SevenNet-0 (machine-learned potential) run on Ge2N2O in Cmc21 finished: formation energy from the elements = -0.59 eV per atom
HSEsol run on CaO₃Ru in Imma finished: total magnetic moment per atom = 0.40 μB per atom
DFT-PBEsol run on ClNa, +3% axial strain along [111] at fixed cross-section finished: calculated band-gap energy = 4.87 eV [expt.: unstrained ClNa (rocksalt, Fm-3m): band gap = 8.4 eV (80 K, direct, Γ15(3/2)-Γ1 interband threshold, optical absorption)]
DFT (LDA) run on CdP₂Si in P3m1 finished: average DOS within approximately ±0.2 eV of the Fermi level = 0.356 states/eV per atom, Fermi-surface average of vF = 4.066 10⁵ m/s
SevenNet-l3i5 (machine-learned potential) run on NaCl-type CeN finished: cell volume per atom = 16.1 Å3/atom [expt.: volume = 15.73 Å³/atom (diffraction)]
vdW-DF-cx run on S₄SnW in P6̄m2 finished: cell volume per atom = 19.6 Å3/atom
PBE+D3(BJ) run on ordered SnS₀.₇₅Se₀.₂₅Te in P3m1 finished: cell volume per atom = 26.6 Å3/atom
DFT (LDA) run on hexagonal NiS finished: cell volume per atom = 12.3 Å3/atom [expt.: volume = 13.71 Å³/atom (300 K, diffraction)]
GFN1-xTB (tight binding) run on ordered Si₀.₅Ge₀.₅ in P2₁/m, biaxial ε∥ = +1%, (001) plane (remark: doubtful: the gap is so narrow that the bands may be inverted) finished: hole effective mass mh* harmonically averaged over directions = 0.172 m₀
DFT-PBEsol run on ordered InP₀.₅Sb₀.₅ in R3m, P = 8 GPa (remark: doubtful) finished: average DOS within approximately ±0.2 eV of the Fermi level = 0.030 states/eV per atom
DFT-PBE run on ordered Cd₀.₇₅Zn₀.₂₅S₀.₂₅Se₀.₇₅ in Cm, biaxial ε∥ = +2%, (001) plane finished: me* = 0.07 m₀
PET-MAD-S 1.6 (machine-learned potential) run on Rb2CaH4 in I4/mmm, -2% biaxial strain in the (110) plane finished: ΔE vs. the undeformed cell = 2.266 meV/atom, mean in-plane stress (negative in compression) = -0.894 GPa
DFT-PBE run on AsHgInS₃ in Cc, biaxial ε∥ = +0.75%, (001) plane (remark: doubtful) finished: me* = 0.64 m₀
PBE+SOC run on Ag₂BiCu in Pmm2 finished: average DOS within approximately ±0.2 eV of the Fermi level = 0.342 states/eV per atom
GFN1-xTB (tight binding) run on Al₃As₂P in P3m1, [112̄0] axis strained uniaxially by -2% finished: ΔE vs. the undeformed cell = 2.458 meV/atom, axial stress under uniaxial loading (tensile positive) = -1.861 GPa
DFT-PBE run on cubic perovskite F₃KMg finished: ε(0) = 6.9 [expt.: static permittivity = 5.39 (single crystal, infrared reflectivity at room temperature)]
DFT-PBEsol run on 21R-CSi finished: formation energy from the elements = -0.27 eV per atom [expt.: CSi (β, cubic, F-43m): formation enthalpy = -65.3 kJ/mol, or -0.338 eV/atom (298 K)]
DFT-PBE run on Fe₃Mn₃N₂Sn₂ in P4̄m2, biaxial ε∥ = +0.8%, (100) plane finished: calculated band-gap energy = 0.00 eV
DFT-PBEsol run on AlN in P6̄m2 finished: ΔE relative to the WZ phase = 760.2 meV/atom
PET-OMat-S (machine-learned potential) run on FeNiPdPt in Pmmm finished: Voigt–Reuss–Hill shear modulus = 84.35 GPa, polycrystalline Young's modulus (Hill) = 211.0 GPa, ν (Hill average) = 0.251, polycrystalline longitudinal elastic wave velocity vl = 4.466 km s⁻¹, polycrystalline transverse sound velocity = 2.576 km s⁻¹, Debye temperature derived from elastic moduli = 356.9 K
PBE+D3(BJ) run on Hf2ZrSe6 in P-3m1 finished: bulk modulus = 36 GPa
DFT-PBE run on O₂Sn in P3₁21 (remark: without LO-TO splitting) finished: highest optical phonon frequency at Γ = 753 cm-1 [expt.: O2Sn (rutile, P42/mnm): highest zone-centre phonon = 776 cm⁻¹ (single crystal, B2g, Raman)]
hybrid DFT (HSE06) run on InN₆Sc₄Y in Cm finished: calculated band-gap energy = 1.61 eV
SevenNet-l3i5 (machine-learned potential) run on SSeV in P6̄m2 (remark: doubtful: it includes the strain energy of another functional's geometry) finished: formation energy from the elements = -0.76 eV per atom
DFT-PBEsol run on O₆Pb₂SbV in Amm2, [010] axis strained uniaxially by -1% finished: cell volume per atom = 12.8 Å3/atom
DFT-PBE run on ordered Sn₁.₅Ge₀.₅SiN₄ in Pm, biaxial ε∥ = +1.5%, (100) plane (remark: doubtful) finished: hole effective mass mh* harmonically averaged over directions = 2.195 m₀
DFT-PBEsol run on gamma-Ni₂O₄Si, biaxial ε∥ = +1.2%, (111) plane finished: cell volume per atom = 9.3 Å3/atom [expt.: unstrained Ni2O4Si (Fd-3m): volume = 9.30 Å³/atom (293 K, diffraction)]
DFT-PBEsol run on CoFe₆Mn in P4/mmm, ε_biax = -1.5% in the (001) plane, all other strains zero finished: average DOS within approximately ±0.2 eV of the Fermi level = 0.932 states/eV per atom, degree of spin polarisation around EF = 26.32 %, max. atomic spin moment ms = 2.232 μ_B
PBE+D3(BJ) run on 1T-HfS₂ finished: Voigt–Reuss–Hill shear modulus = 29.14 GPa, polycrystalline Young's modulus (Hill) = 70.66 GPa, elastic stiffness c11 = 146.2 GPa, elastic stiffness c12 = 27.22 GPa, elastic stiffness c13 = 9.08 GPa
SevenNet-0 (machine-learned potential) run on TiB in Pnma, +6.75% shear strain between [001] and [010] finished: ΔE vs. the undeformed cell = 18.49 meV/atom, shearing stress (τ) = 8.274 GPa
DFT-PBEsol run on Heusler CuRh₂Sn finished: average DOS within approximately ±0.2 eV of the Fermi level = 0.386 states/eV per atom, Fermi-surface average of vF = 5.192 10⁵ m/s
vdW-DF run on θ-TaN in P-6m2, +1.6% uniaxial strain along [1-100] finished: cell volume per atom = 11.3 Å3/atom [expt.: unstrained TaN (P-6m2): volume = 10.78 Å³/atom (diffraction)]